compound & symmetry & system & theory & result & experimental value \\
\hline
full-Heusler LiPd$_2$Ge & - & -3% strain along the [001] axis, no transverse cell relaxation & PBE+SOC & electronic DOS in a window of about ±0.2 eV centered on the Fermi energy 0.427 states/eV per atom; average Fermi velocity 7.294 10⁵ m/s & - \\
cubic LaMg$_2$ & Fd$\bar{3}$m, #227 & - & DFT (PBE) & mean atomic volume 28 Å³ per atom & volume 28.14 Å³/atom (diffraction) \\
tetragonal TiTaC$_2$ & P4/mmm, #123 & - & DFT (PBEsol) & ρ 10.04 g/cm^3; mean distance to the closest neighbouring atom 2.182 Å; lattice parameter a 3.097 Å; cell parameter along the c axis 4.363 Å; mean Ti-site bond distance (CN = 6) 2.187 Å & - \\
fcc calcium & - & - & r2SCAN meta-GGA & electronic DOS in a window of about ±0.4 eV centered on the Fermi energy 1.038 states/eV per atom & - \\
rutile ruthenium(IV) oxide & - & +1% strain along the [001] axis, no transverse cell relaxation & GFN1-xTB (tight binding) & strain energy per atom 1.019 meV atom⁻¹; tension-positive uniaxial stress 3.193 GPa & - \\
w-indium(III) nitride & - & -2.4% equibiaxial strain in (0001), other strain components zero & HSE06+D3(BJ) & calculated E$_{gap}$ 0.8 eV & unstrained InN (P63mc): band gap 0.7 eV (approximate) \\
delta′-niobium mononitride & - & +2% equibiaxial strain in (0001), other strain components zero & DFT (PBEsol) & electronic DOS in a window of about ±0.2 eV centered on the Fermi energy 0.229 states/eV per atom; average Fermi velocity 4.630 10⁵ m/s; intraband plasma frequency ω$_p$ (isotropic average) 3.553 eV; ab-plane unscreened plasma frequency 3.304 eV; c-axis Drude plasma frequency 4.004 eV; orientationally averaged ρλ figure of merit 19.59 10⁻¹⁶ Ω m² & NbN (Fm-3m): plasma energy 10.6 eV (film, ellipsometry), plasma energy 7.17 eV (film, 295 K, Drude-Lorentz fit to published optical spectra) \\
tetragonal W$_2$RuAl$_5$ & P4/mmm, #123 & - & PET-MAD-S 1.6 (machine-learned potential) & Voigt–Reuss–Hill shear modulus 79.57 GPa; polycrystalline Young's modulus (Hill) 205.7 GPa; C$_{11}$ 244.0 GPa; C$_{12}$ 149.6 GPa; C$_{13}$ 102.5 GPa; C$_{33}$ 288.2 GPa & - \\